compound & space group & case & method & result & experiment \\
\hline
Ti2AlC MAX phase & P63/mmc & Mn_Al defect, 12.5% Mn & r²SCAN & a-axis length 3.050 Å; c lattice constant 13.80 Å; average nearest-neighbor distance at the 12-coordinate dopant site 2.979 Å; relative change in mean atomic volume 0.309 % & - \\
ZrPtSSe3 & - & Y substituting for Zr in a sheet, 1 in 6 & r²SCAN & a-axis length 3.715 Å; b-axis lattice constant 6.179 Å; vertical distance between the top and bottom atoms 3.290 Å; average nearest-neighbor distance at the 6-coordinate dopant site 2.787 Å; relative change in area per atom 0.592 % & - \\
Zr6V5BiC2 & R3m & middle pair & r²SCAN & a-axis length 8.715 Å; c lattice constant 21.74 Å; minimum distance between the two bismuth atoms 4.560 Å & - \\
NbPt6In & P4/mmm & W_Nb defect, 1 in 4 & r²SCAN & a-axis length 3.990 Å; c lattice constant 7.990 Å; average nearest-neighbor distance at the 12-coordinate dopant site 2.763 Å; relative change in mean atomic volume -0.230 % & - \\
alpha-CTa2 & - & - & r²SCAN & a-axis length 3.113 Å; c lattice constant 4.947 Å; calculated density 14.95 g/cc; average distance from each atom to its closest neighbor 2.192 Å; shortest interatomic contact 2.192 Å & a = 3.1, c = 4.94 Å (CdI2 type (C6)), density = 15.1 g/cm³ (298 K) \\
Hf2Fe3Al & P63/mmc & - & PBEsol & a-axis length 4.950 Å; c lattice constant 7.954 Å & - \\
V3SnO8 & P2 & - & r²SCAN & a-axis length 4.536 Å; b-axis lattice constant 5.506 Å; c lattice constant 4.927 Å & - \\
In7GaP8 & Fmm2 & Pb_In defect (site 1 of 3), 1 in 14 & r²SCAN & a-axis length 8.345 Å; b-axis lattice constant 16.61 Å; c lattice constant 11.71 Å; average nearest-neighbor distance at the 4-coordinate dopant site 2.709 Å; relative change in mean atomic volume 1.444 % & - \\
Zr3SiO8 & Cm & - & r²SCAN & a-axis length 22.05 Å; b-axis lattice constant 7.023 Å; c lattice constant 7.023 Å & - \\
LaPtGe2 & Cmcm & - & r²SCAN & a-axis length 4.422 Å; b-axis lattice constant 17.29 Å; c lattice constant 4.432 Å; calculated density 9.394 g/cc; average distance from each atom to its closest neighbor 2.693 Å; shortest interatomic contact 2.473 Å & a = 4.377, b = 17.186, c = 4.394 Å (X-ray diffraction, on the paper's own axes) \\
AgAlGeSe4 & I-4 & - & HSE06 & a-axis length 5.880 Å; c lattice constant 10.40 Å & - \\
La2Rh4NiAs3 & C222 & Ge_As defect (4-fold site), 1 in 9 & r²SCAN & a-axis length 5.980 Å; b-axis lattice constant 5.980 Å; c lattice constant 10.12 Å; average nearest-neighbor distance at the 4-coordinate dopant site 2.478 Å; relative change in mean atomic volume 0.034 % & - \\
CaPt3P & I4mm & - & r²SCAN & a-axis length 4.013 Å; c lattice constant 10.81 Å & - \\
B-Ta2O5 & - & - & r²SCAN & a-axis length 12.85 Å; b-axis lattice constant 4.873 Å; c lattice constant 5.542 Å; conventional unit cell angle β 103.8 ° & a = 12.785, b = 4.854, c = 5.528 Å (X-ray powder diffraction, on the paper's own axes) \\
pyrite-type GeN2 & - & Rh_Ge defect, 1 in 16 & r²SCAN & a-axis length 4.689 Å; average nearest-neighbor distance at the 6-coordinate dopant site 2.044 Å; relative change in mean atomic volume 0.706 % & - \\
SrCaS2O8 & P-3m1 & - & r²SCAN & a-axis length 5.276 Å; c lattice constant 7.377 Å & - \\